Computed values

1. SnPtS2Se2, freestanding sheet, -1.2% in-plane biaxial strain: HSEsol calculated band gap 1.6 eV
2. tetragonal SrSbSe2F in P4/nmm, ε_biax = +2.4% in the (001) plane: PBE+D3(BJ) unit-cell parameter a 4.174 Å, lattice parameter c 13.95 Å, ρ 5.278 g/cm^3, ⟨dNN⟩ 2.618 Å, smallest first-neighbour distance of antimony 2.544 Å, largest Sb–ligand distance in the first coordination shell 2.544 Å; vs expt.: unstrained SrSbSe2F (P4/nmm): a = 4.193, c = 14.214 Å (powder diffraction)
3. tetragonal RuCoAl2 in P4mm: DFT (PBEsol) N(E) within ~0.4 eV of EF 0.602 states/eV per atom
4. trigonal NiCuAl in P3m1, ε_biax = +2.4% in the (10-10) plane: DFT (PBEsol) volume 12 A^3/atom